First-principles data

Formula & Symmetry & Case & Theory & Remark & Result & measured \\
\hline
Po3 S1 Sr4 & Pm-3m & - & DFT (r2SCAN) & - & crystallographic density Dx 5.603 g cm⁻³; average nearest-neighbor distance 3.344 Å; unit-cell parameter a 6.688 Å; mean bond length at the Po site for 6-fold coordination 3.344 Å; mean bond length at the S site for 6-fold coordination 3.344 Å & - \\
ordered Mg0.5Cd0.5CoO2 & R3m & - & DFT (r2SCAN) & not the ground state & crystallographic density Dx 5.172 g cm⁻³; average nearest-neighbor distance 1.982 Å; unit-cell parameter a 3.286 Å; lattice constant c 32.81 Å; mean distance d_avg of the 4 nearest atoms from the Co site 1.986 Å & - \\
LiHg2GaTe4 & I-42m & - & DFT (r2SCAN) & - & crystallographic density Dx 6.271 g cm⁻³; average nearest-neighbor distance 2.704 Å; unit-cell parameter a 6.483 Å; lattice constant c 12.45 Å; mean distance d_avg of the 4 nearest atoms from the Li site 2.776 Å & - \\
Mg3 S7 Zn4 & R3m & - & DFT (r2SCAN) & - & crystallographic density Dx 3.178 g cm⁻³; average nearest-neighbor distance 2.360 Å; unit-cell parameter a 3.888 Å; lattice constant c 66.94 Å; mean distance d_avg of the 4 nearest atoms from the S site 2.385 Å & - \\
SrAgIBr5 & P1 & - & DFT-PBEsol & - & crystallographic density Dx 4.105 g cm⁻³; average nearest-neighbor distance 2.634 Å; unit-cell parameter a 4.739 Å; lattice parameter b 7.682 Å; lattice constant c 8.059 Å; average Br nearest-neighbor distance 2.549 Å & - \\
ordered In0.8Al0.2P0.2Sb0.8 & R3m & - & DFT (r2SCAN) & - & crystallographic density Dx 5.202 g cm⁻³; average nearest-neighbor distance 2.703 Å; unit-cell parameter a 4.490 Å; lattice constant c 55.08 Å; mean distance d_avg of the 4 nearest atoms from the P site 2.657 Å & - \\
Cd1 Se1 Sn1 Te1 & Pmn21 & - & rVV10 & - & crystallographic density Dx 6.298 g cm⁻³; average nearest-neighbor distance 2.987 Å; unit-cell parameter a 4.328 Å; lattice parameter b 12.31 Å; lattice constant c 4.333 Å; mean distance d_avg of the 3 nearest atoms from the Cd site 3.020 Å & - \\
marcasite-type osmium diantimonide & - & - & DFT (r2SCAN) & - & crystallographic density Dx 11.08 g cm⁻³; average nearest-neighbor distance 2.644 Å; unit-cell parameter a 5.966 Å; lattice parameter b 6.722 Å; lattice constant c 3.243 Å; mean distance d_avg of the 4 nearest atoms from the Sb site 2.718 Å & density 11.31 g/cm³ (loellingite), a = 5.941, b = 6.687, c = 3.211 Å (diffraction, on the paper's own axes) \\
P1 Pb1 Ta1 & P4/nmm & - & DFT (r2SCAN) & - & crystallographic density Dx 11.44 g cm⁻³; average nearest-neighbor distance 2.606 Å; unit-cell parameter a 3.890 Å; lattice constant c 8.043 Å; mean distance d_avg of the 8 nearest atoms from the Pb site 2.919 Å & - \\
CdSnGeZnS4 & Pm & - & DFT (r2SCAN) & - & crystallographic density Dx 4.388 g cm⁻³; average nearest-neighbor distance 2.419 Å; unit-cell parameter a 5.175 Å; lattice parameter b 3.903 Å; lattice constant c 9.600 Å; lattice parameter β (conventional cell) 103.9 ° & - \\
ZrRu2Sn & Fm-3m & +1% biaxial strain in the (001) plane & DFT (r2SCAN) & - & crystallographic density Dx 10.14 g cm⁻³; average nearest-neighbor distance 2.798 Å; distance from zirconium to the closest atom in its first coordination shell 2.798 Å; longest Zr–neighbour distance in the first coordination sphere 2.798 Å; strain perpendicular to the (001) plane -0.694 % & - \\
ordered Zn0.25Cd0.5Hg0.25S0.75Se0.25 & Pm & - & hybrid DFT (HSE06) & - & crystallographic density Dx 5.539 g cm⁻³; average nearest-neighbor distance 2.473 Å; unit-cell parameter a 6.790 Å; lattice parameter b 4.115 Å; lattice constant c 7.144 Å; lattice parameter β (conventional cell) 90.07 ° & - \\
InGa5N4As2 & P1 & - & DFT (r2SCAN) & - & crystallographic density Dx 6.096 g cm⁻³; average nearest-neighbor distance 2.056 Å; unit-cell parameter a 6.030 Å; lattice parameter b 6.068 Å; lattice constant c 6.073 Å; mean bond length at the In site for 2-fold coordination 2.181 Å & - \\
ordered Mg0.2Hg0.8S0.8Se0.2 & R3m & - & DFT (r2SCAN) & - & crystallographic density Dx 6.590 g cm⁻³; average nearest-neighbor distance 2.544 Å; unit-cell parameter a 4.203 Å; lattice constant c 51.08 Å; mean distance d_avg of the 4 nearest atoms from the Mg site 2.531 Å & - \\
Cu1 Ni2 Ta1 & Pmmm & - & DFT (r2SCAN) & - & crystallographic density Dx 12.03 g cm⁻³; average nearest-neighbor distance 2.528 Å; unit-cell parameter a 2.712 Å; lattice parameter b 3.365 Å; lattice constant c 5.476 Å; mean distance d_avg of the 12 nearest atoms from the Ni site 2.615 Å & - \\
As5 In6 Sb1 & Pmm2 & - & DFT (r2SCAN) & - & crystallographic density Dx 5.545 g cm⁻³; average nearest-neighbor distance 2.660 Å; unit-cell parameter a 4.371 Å; lattice parameter b 13.15 Å; lattice constant c 6.177 Å; mean distance d_avg of the 4 nearest atoms from the In site 2.680 Å & - \\
ordered Sr0.25Ca0.75F2 & Pm-3m & - & DFT (r2SCAN) & - & crystallographic density Dx 3.532 g cm⁻³; average nearest-neighbor distance 2.382 Å; unit-cell parameter a 5.531 Å; mean bond length at the Ca site for 8-fold coordination 2.376 Å; mean bond length at the Sr site for 8-fold coordination 2.454 Å & - \\
Al2 Ca1 Cu2 Sc1 & P-3m1 & - & DFT (r2SCAN) & - & crystallographic density Dx 3.840 g cm⁻³; average nearest-neighbor distance 2.705 Å; unit-cell parameter a 4.366 Å; lattice constant c 6.970 Å; mean distance d_avg of the 10 nearest atoms from the Al site 2.874 Å & - \\
ordered Ga0.8Al0.2As & I-4 & - & hybrid DFT (HSE06) & doubtful: two programs disagree under PBEsol & crystallographic density Dx 4.925 g cm⁻³ & - \\
lead polonide & F-43m & - & DFT (r2SCAN) & - & crystallographic density Dx 6.764 g cm⁻³; average nearest-neighbor distance 3.213 Å; unit-cell parameter a 7.421 Å; mean distance d_avg of the 4 nearest atoms from the Pb site 3.213 Å & PbPo (halite, Fm-3m): density 9.6 g/cm³ \\
KCaI2Br & Cmcm & - & hybrid DFT (HSE06) & - & crystallographic density Dx 3.557 g cm⁻³; average nearest-neighbor distance 3.104 Å; unit-cell parameter a 4.591 Å; lattice parameter b 15.32 Å; lattice constant c 10.96 Å; mean bond length at the Br site for 2-fold coordination 2.925 Å & - \\
RbCsSe & P4/nmm & - & hybrid DFT (HSE06) & - & crystallographic density Dx 3.716 g cm⁻³; average nearest-neighbor distance 3.390 Å; unit-cell parameter a 5.436 Å; lattice constant c 8.993 Å; mean distance d_avg of the 4 nearest atoms from the Cs site 3.541 Å & - \\
Bi1 La4 Sb3 Y4 & I4mm & - & DFT (r2SCAN) & - & crystallographic density Dx 6.471 g cm⁻³; average nearest-neighbor distance 3.311 Å; unit-cell parameter a 6.551 Å; lattice constant c 17.76 Å; mean bond length at the Bi site for 9-fold coordination 3.356 Å; mean bond length at the Sb site for 9-fold coordination 3.337 Å & - \\
CaF2-type nickel disilicide & - & ε_[110] = +2%, uniaxial & DFT (r2SCAN) & - & crystallographic density Dx 4.855 g cm⁻³; average nearest-neighbor distance 2.329 Å; distance from silicon to the closest atom in its first coordination shell 2.329 Å; longest Si–neighbour distance in the first coordination sphere 2.345 Å; average lateral strain -0.688 % & unstrained NiSi2 (cubic, Fm-3m): density 4.83 g/cm³ (298 K) \\